Task: estimate the r²SCAN+SOC result for a neutral Sn-on-Cu antisite (next to 10 Cu and 2 Sn) in Cu8Sn (I4/mmm, No. 139) (calculated in a cell of 27 atoms).
Answer: DOS within ~0.4 eV of E_F 0.296 states/eV per atom

Q: What does HSE06 give for HfFe5B2 (Immm, No. 71)?
A: The maximum local spin moment is 2.807 μ_B.

Q: What does PET-OMat-S (machine-learned potential) give for a neutral Te-on-Se antisite (next to 4 Zn) in Hg2Zn5Se2Te5 (P1, No. 1) (28-atom supercell, referenced to the pure elements)?
A: The defect formation energy is 0.34 eV.

Q: What does r²SCAN give for a neutral S vacancy (next to 6 Sr) in ordered Ba0.25Sr0.75S (P4/mmm, No. 123) (32-atom supercell, referenced to the pure elements)?
A: The defect formation energy is 5.39 eV.

Q: What does PBEsol give for a (110)-oriented surface of Ti2Ta2NbRu5 (P4/mmm, No. 123) (8.6 Å thick film)?
A: The DOS within ~0.2 eV of E_F is 0.710 states/eV per atom.

Task: estimate the HSE06 result for a neutral B vacancy in Eu3B2O6 (R-3c) (44-atom cell, from the pure elements) (remark: doubtful: it includes the strain energy of another functional's geometry).
Answer: defect formation energy 3.50 eV

Q: What does r²SCAN give for a (10-10)-oriented surface of Ni2CuIn2 (P-3m1, No. 164) (7.1 Å thick film)?
A: The average nearest-neighbor distance is 2.486 Å, the film thickness t from the outermost nuclear positions is 6.138 Å and the shortest interatomic distance d_min is 2.413 Å.

Q: What does LDA give for La3CoAl3Sn2 (P-62m, No. 189) (remark: doubtful: it includes the strain energy of another functional's geometry)?
A: The E_form is -0.57 eV atom⁻¹.

Task: estimate the r²SCAN result for a neutral As vacancy in Ga4NP2As (P3m1) (32-atom cell).
Answer: DOS within ~0.4 eV of E_F 0.095 states/eV per atom

Q: What does PBEsol give for a (010)-oriented surface of Ag2CdSiSeTe3 (Cm, No. 8) (17.5 Å thick film)?
A: The electron affinity (EA) is 4.48 eV.

Task: estimate the r²SCAN result for a (10-10)-oriented surface of Y4Zn3Al (R-3m, No. 166) (4.3 Å thick film).
Answer: surface energy σ 1.25 J/m2

Q: What does HSE06 give for a neutral In-on-Sb antisite in Ti4InSbN2 (P-6m2, No. 187) (calculated in a cell of 32 atoms)?
A: The DOS within ~0.4 eV of E_F is 0.458 states/eV per atom.

Task: estimate the HSE06 result for a (100)-oriented surface of Pt4ZnAl3 (I4/mmm, No. 139) (4.0 Å thick film).
Answer: theoretical bandgap energy 0.00 eV

Task: estimate the HSE06 result for In replacing Ti (site 2 of 3) in Li2Ti6O13 (C2/m, No. 12) (1 of 12 replaced) (remark: doubtful: the cell isn't fully relaxed).
Answer: theoretical largest spacing between adjacent energy levels near the Fermi level 2.307 eV, theoretical occupied-unoccupied gap 2.163 eV, total magnetic moment per cell 1 μ_B and maximum local spin moment 0.755 μ_B
Experiment gives undoped Li2Ti6O13 (C2/m) a band gap of 3.52 eV (powder).

Task: estimate the r²SCAN result for Sc replacing Li in Li2O (Fm-3m, No. 225) (1 of 32 replaced).
Answer: energy of substitution 4.48 eV

Q: What does MVS give for MnFe3Al2B4 (Cm, No. 8)?
A: The net spin moment is 0.69 μB per atom.
Measurements on Fe0.75Mn0.25Al0.5B (alloy, Cmmm) find a saturation moment per atom of 0.36 μB (2 K, SQUID saturation magnetization).

Task: estimate the HSE06 result for In2AlP2As (P1, No. 1).
Answer: volume per atom 24.6 Å³ per atom

Task: estimate the rev-vdW-DF2 result for LaRhSn2 (Cmcm, No. 63).
Answer: theoretical bandgap energy 0.00 eV

Task: estimate the optPBE-vdW result for the (10-10) surface of FeIrGa (P-62m) (16.4 Å film) (remark: doubtful: it includes the strain energy of another functional's geometry).
Answer: surface energy σ 1.82 J/m2

Task: estimate the r²SCAN result for a neutral N vacancy (site 1 of 2) in Ti4N3 (I4/mmm, No. 139) (calculated in a cell of 35 atoms).
Answer: DOS within ~0.4 eV of E_F 0.585 states/eV per atom

Q: What does SevenNet-0 (machine-learned potential) give for Cl replacing F (site 3 of 3) in Mg2AgF5 (Cmcm, No. 63) (1 of 30 replaced)?
A: The energy of substitution is 2.11 eV.

Q: What does r²SCAN give for a (010)-oriented surface of ordered Cs0.75Na0.25Te (Immm, No. 71) (12.9 Å thick film)?
A: The surface energy σ is 0.30 J/m2.

Task: estimate the PBEsol result for a neutral N vacancy (site 2 of 2) in Y2ScZr3N6 (C2/m, No. 12) (calculated in a cell of 36 atoms).
Answer: DOS within ~0.4 eV of E_F 0.241 states/eV per atom

Q: What does r²SCAN+SOC give for a 2D sheet of ZrCl (P-3m1, No. 164) (thickness of 2 layers)?
A: The DOS within ~0.2 eV of E_F is 0.541 states/eV per atom.

Q: What does r²SCAN+D3(BJ)-ATM give for Ge replacing In (site 1 of 2) in CsInBr3 (R-3, No. 148) (1 of 6 replaced) (remark: doubtful: the moment doesn't fit the electron count, so bands are partly filled on this k-mesh)?
A: The total magnetic moment per cell is 0.556 μ_B and the maximum local spin moment is 0.069 μ_B.

Q: What does HSE06 give for the (010) surface of HgTl2SnI4 (C2/m) (9.3 Å film)?
A: The theoretical bandgap energy is 2.84 eV.

Q: What does r²SCAN give for a neutral C-on-Ge antisite (site 3 of 6) in Ge6Si5C3 (Cm, No. 8) (calculated in a cell of 28 atoms)?
A: The average outward breathing displacement of the defect's nearest neighbours is -0.366 Å and the max. displacement of host atoms is 0.409 Å.

Task: estimate the r²SCAN result for a neutral Al-on-Ni antisite (next to 3 Al, 3 Ni and 6 Pt) in Pt4Ni3Al2 (C2/m, No. 12) (calculated in a cell of 36 atoms).
Answer: DOS within ~0.4 eV of E_F 0.850 states/eV per atom

Q: What does PBEsol give for a neutral Bi vacancy (site 1 of 2) in Ni3Bi2Se2 (C2/m, No. 12) (28-atom supercell, referenced to the pure elements)?
A: The defect formation energy is 0.97 eV.

Q: What does EAM (force field) give for a (100)-oriented surface of TaNi5 (Cmmm, No. 65) (7.2 Å thick film)?
A: The surface energy σ is 2.01 J/m2.

Q: What does r²SCAN+rVV10 give for Ni replacing Al (site 1 of 2) in ordered Ga0.75Al0.25P (P3m1, No. 156) (1 of 6 replaced) (remark: doubtful: the moment doesn't fit the electron count, so bands are partly filled on this k-mesh)?
A: The total magnetic moment per cell is 2.75 μ_B and the maximum local spin moment is 1.247 μ_B.

Task: estimate the r²SCAN+D3(BJ)-ATM result for a (110)-oriented surface of Sr2OTe (Cmcm, No. 63) (12.2 Å thick film).
Answer: IP 4.53 eV